We ran optB86b-vdW on the Y-Fe-In-Ga compound Y<sub>4</sub>Fe<sub>4</sub>InGa (C2/m) and found that its density of states within about 0.4 eV of the Fermi level is 0.965 states/eV per atom.

We ran DFT-HSE06 on the (110) face of Fe-Pt-Ni compound Fe<sub>5</sub>Pt<sub>4</sub>Ni (Pmmm) (8.6-Å-thick slab) and found that its calculated band gap is 0.00 eV.

We ran DFT-r2SCAN on Bi substituting for Ca in CaF2 (Fm-3m) (1 in 8) and found that its calculated widest gap near the Fermi level is 5.870 eV and its calculated gap between filled and empty levels is 0.000 eV. Experimentally, undoped CaF2 (Fm-3m) has a band gap of 12.0 eV (approximate value).

We ran DFT-PBEsol on Sb2Te3 (Fdd2) and found that its volume is 32.0 Å³/atom. Experimentally, Sb2Te3 (R-3m) has a volume of 31.24 Å³/atom (diffraction).

When the (100) face of CuInS<sub>2</sub> (copper indium sulfide) (Pnma) (6.4-Å-thick slab) is calculated with SOGGA, the electron affinity is 4.41 eV. In experiments on CuInS2 (chalcopyrite, I-42d), the electron affinity is 4.04 eV.

We ran r2SCAN+D3(BJ) on a neutral Ti-on-Pt antisite defect (site 1 of 2) in TiPt<sub>3</sub>Te<sub>8</sub> (titanium platinum telluride) (P-3m1) (periodic cell with 36 atoms) and found that its mean outward shift of the defect site's first shell of neighbours is 0.067 Å and its largest shift of a host atom is 0.123 Å.

When a (010) film of KLi2Sb (about 14 Å thick (on the ordered crystal's own axes), with In for the outermost Li) is calculated with HISS+SOC, the ionization energy is 4.35 eV.

When the Zr-Mn-In compound ZrMn<sub>3</sub>In<sub>6</sub> (Pm) is calculated with PET-OMat-S (machine-learned potential), the volume is 20.4 Å³/atom.

When the (100) surface of Al5PSb4 (I-4) (14.2 Å film) is calculated with DFT (LDA), the electron affinity is 4.59 eV.

We ran DFT-HSE06 on Nb incorporated on the Si sublattice in Ba<sub>3</sub>SiO<sub>5</sub> (I4/mcm) (1-in-4 replacement) (remark: doubtful: it includes the strain energy of another functional's geometry) and found that its substitution energy is 3.58 eV.

When Ca2Rh3As (R-3m) is calculated with HISS+SOC, the density of states within about 0.4 eV of the Fermi level is 0.354 states/eV per atom.

When a neutral F interstitial defect in CdFe<sub>2</sub>O<sub>4</sub> (cadmium iron oxide) (I4<sub>1</sub>/amd) (periodic cell with 28 atoms) is calculated with WC (remark: doubtful: the moment doesn't fit the electron count, so bands are partly filled on this k-mesh), the net spin moment of the cell is 1.3 μB and the largest spin moment on one atom is 3.729 μB.